DFT results

PET-OMat-S (machine-learned potential) run on HfZrPdAl (space group F4̄3m, No. 216) finished: longitudinal sound velocity v_l (polycrystalline) = 3.558 km/s, polycrystalline transverse sound velocity = 0.596 km/s, elastic-constant Debye temperature T_D = 76.50 K
PET-MAD-S 1.6+D3(BJ) (machine-learned potential) run on HfZr3O8 (space group Pmm2), +1.6% biaxial strain in the (100) plane finished: lowest Γ-point phonon frequency excluding acoustic modes (imaginary reported as negative) = -61.07 cm^-1
SCAN run on Si₅C₄Ge (space group I4̄m2, No. 119) (remark: doubtful: it includes the strain energy of another functional's geometry) finished: formation energy = -0.02 eV atom⁻¹
revPBE+D3(BJ) run on CaH₂O₂, two-dimensional crystal finished: CBM depth below vacuum = 1.13 eV
DFT (PBE) run on Al3B2As3N2 (space group R3m), at 4 GPa finished: mass density = 4.233 g/cm³, mean nearest-neighbour distance = 1.965 Å, average distance from the N site to its 4 nearest neighbors = 1.892 Å
DFT-LDA run on Cs₂TeCl₃I₃ (space group R3m, No. 160) finished: calculated E_g = 1.83 eV
r2SCAN meta-GGA run on SiGe (space group I4̄m2, No. 119) finished: density of states within about 0.2 eV of the Fermi energy = 0.346 states/eV per atom, average Fermi velocity = 13.52 10⁵ m/s
DFT (PBE) run on Zr3WRu2Si3 (space group Amm2), +1.5% biaxial strain in the (001) plane finished: V/N = 16.6 Å³ per atom
DFT-LDA run on Hf3SSe5 (space group P3m1) finished: calculated direct band gap = 1.152 eV
SevenNet-0 (machine-learned potential) run on Li₃LaPBi (space group P3m1, No. 156) finished: lowest Γ-point phonon frequency excluding acoustic modes (imaginary reported as negative) = 69.77 cm^-1
optB88-vdW run on BaTiS₃ (space group P3m1, No. 156) finished: lowest Γ-point phonon frequency excluding acoustic modes (imaginary reported as negative) = 85.30 cm^-1
DFT (PBEsol) run on SnPt₂Se₆, two-dimensional crystal finished: formation energy = -0.37 eV atom⁻¹
PBE+D3(BJ) run on SnPtS₄ (space group P3̄m1, No. 164), (0001) in-plane biaxial strain of +2%, no out-of-plane cell relaxation finished: CBM effective mass = 0.42 m_0
PET-OMat-S+D3(BJ) (machine-learned potential) run on CuPt-ordered GaAlAs₂, -0.75% axial strain in the [0001] direction (remark: without LO-TO splitting) finished: highest Γ-point phonon frequency = 366 cm^-1
PBE+D3(BJ) run on CdPTe₃ (space group C2/m, No. 12), -1.5% axial strain in the [100] direction finished: calculated direct band gap = 0.510 eV
DFT-LDA run on MgZn (space group Pm-3m), at 2.5 GPa finished: density of states within about 0.2 eV of the Fermi energy = 0.310 states/eV per atom, average Fermi velocity = 12.96 10⁵ m/s
rVV10 run on TaWCN (space group Pmm2, No. 25), same cell size and shape as TaNbCN finished: calculated E_g = 0.00 eV
DFT (PBE) run on B2 MgAu (space group Pm-3m) finished: V/N = 17.8 Å³ per atom; vs observed: volume 17.48 Å³/atom (diffraction)
PET-OMAD-S (machine-learned potential) run on Cd2Os2O7 (space group Fd-3m), -2% uniaxial strain along [111] finished: E_strain = 3.740 meV per atom, uniaxial stress (+ tensile, − compressive) = -4.927 GPa
r2SCAN meta-GGA run on Pb₄C₃Ge (space group P4̄m2, No. 115), (001) in-plane biaxial strain of +2%, no out-of-plane cell relaxation finished: mean nearest-neighbour distance = 2.411 Å, minimum first-shell distance around Ge = 2.743 Å, longest Ge–neighbour distance in the first coordination sphere = 2.743 Å
r2SCAN meta-GGA run on InSbS₄ (space group Cmmm, No. 65), same cell size and shape as InSbSe₄ (remark: doubtful) finished: density of states within about 0.2 eV of the Fermi energy = 0.389 states/eV per atom
GW (G0W0 from PBE) run on As₂Sb₂SeTe₅ (space group Pm, No. 6) (remark: doubtful: the k-points may have missed a band edge, or a crossing of bands) finished: calculated direct band gap = 0.295 eV
DFT (PBEsol) run on zincblende LiBr finished: V/N = 24.5 Å³ per atom; vs observed: LiBr (Fm-3m): volume 20.81 Å³/atom (diffraction)
DFT-LDA run on Li3TaNb2O9 (space group Cmmm) (remark: doubtful) finished: directionally averaged hole effective mass (harmonic mean) = 1.576 m_0